- CCoMgNi2 (P4/mmm, #123): HSE06 hybrid DFT calculated VBM–CBM gap 0.0 eV
- LaScO3 (R3c): HSE06 hybrid DFT calculated VBM–CBM gap 5.9 eV; vs observed: LaScO3 (Pnma): band gap 6.0 eV (onset of optical conductivity)